Simulation summary

Within PBEsol ΔSCF estimate, tetragonal YOBr in P4/nmm, #129 is found to have an estimated EC − E_5d(Ce³⁺) of 0.64 eV.
Within PBE, Pd2TlIn2 in P-3m1 is found to have an E_form of -0.3 eV/atom.
Within r2SCAN+rVV10, EuBe2As2 in P-3m1 is found to have a magnetization M of 1.4 μB per atom.
Within r2SCAN, with faces that a learned potential relaxed and DFT didn't, Tl2CuAlF6 in Fm-3m is found to have an energy of formation of a 5 nm nanocrystal based on surface slabs optimised with an ML potential instead of DFT of -2.510 eV/atom.
CaNi2Zn3 in P6/mmm was studied in r2SCAN, where its theoretical density equals 6.37 g cm⁻³, its decomposition energy (negative if stable) equals 19 meV/atom, its crystal binding energy relative to isolated atoms equals 2.93 eV/atom and its density of states at the Fermi level equals 0.46 per eV per atom.
Within PBE, a tetragonal La2Tl(101) slab in I4/mmm, #139 is found to have an electron work function of 2.6 eV.
Within r2SCAN, rhombohedral Mg2HfB4 in R-3m, #166 is found to have a V/N of 12 Å³ per atom.
SnS (dopant: Na, doping density: 10^18.46/cm³, growth: 340 °C at anion share 1) was studied in HSE (33% exact exchange) defect energies in mass action, where its base-10 logarithm of the hole concentration per cm³ equals 18.57 and its thermodynamic supersaturation equals -0.173 eV.
Si: the Si(001) surface with 2 F and 1 Si added, structure 25a58d was studied in our DFT code (PBEsol), where its energy change from the start equals -2.46 eV.
Within r2SCAN, orthorhombic YZr4Si3 in Cmcm, #63 is found to have a V/N of 20 Å³ per atom.
Within r2SCAN, tetragonal Pt6Pb2P in I4/mmm, #139 is found to have an E_form of -0.3 eV/atom.
tetragonal Cu2ZnO2 in I4/mmm, #139 was studied in r2SCAN, where its V/N equals 18 Å³ per atom.
tetragonal ScCu2GeSi in P4/nmm, #129 (substrate: Fe(001)) was studied in r2SCAN, where its misfit strain for the best simple lattice match to Fe(001) equals 5.6 %, its lattice mismatch strain on Fe(001) (best symmetry-preserving match) equals 5.6 %, its misfit strain ε on Fe(001) (optimal simple match with symmetry preserved) equals 5.6 % and its MCIA on the iron (001) substrate for mismatch up to 2% equals 74 Å².
Ba2MgSn2 in Cmcm was studied in r2SCAN, where its magnetization M equals 0.0 μB per atom.
CuPN2 in R-3m was studied in r2SCAN, where its E_form equals -0.1 eV/atom.
GaSb (dopant: Zn, doping density: 10^18.15/cm³, growth: 700 °C at anion share 0.45) was studied in VASP (PBEsol), where its base-10 logarithm of the hole concentration per cm³ equals 19.58, its acceptor depth equals 0.0105 eV, its log₁₀(compensating charge density/cm⁻³) equals 15.07 and its thermodynamic supersaturation equals -0.897 eV.
ThO2 in Fm-3m was studied in r2SCAN+rVV10, where its V/N equals 15 Å³ per atom. In experiments on ThO2 (Fm-3m), the volume is 14.57 Å³/atom (diffraction).
Within HSE06 defect energies with mass action, WSe2, doped with 10^20.65 cm⁻³ Ta, grown at 1000 °C with anion share 0.6 (remark: in holes, at the solubility limit) is found to have a log10 doping limit (cm⁻³) of 20.92.
orthorhombic LiCoN in Pmma, #51 was studied in r2SCAN+rVV10, where its theoretical band-gap energy equals 0.0 eV.
orthorhombic TbNiAl4 in Cmcm, #63 was studied in r2SCAN, where its E_form equals -0.6 eV/atom.
Within r2SCAN, NdRhSn2 in Cmcm is found to have a V/N of 23 Å³ per atom.
orthorhombic Ca2LaVO6 in Cmc21, #36 was studied in r2SCAN, where its V/N equals 15 Å³ per atom.
Within r2SCAN+rVV10, rhombohedral Ag2ZnIBr3 in R-3m, #166 is found to have a V/N of 28 Å³ per atom.
orthorhombic NdPO4 in C222, #21 was studied in PBEsol, where its E_form equals -3.0 eV/atom. Measurements on NdPO4 (monazite, P21/c) find a formation enthalpy of -1965 kJ/mol, or -3.394 eV/atom (powder, 298.15 K, high temperature drop solution calorimetry).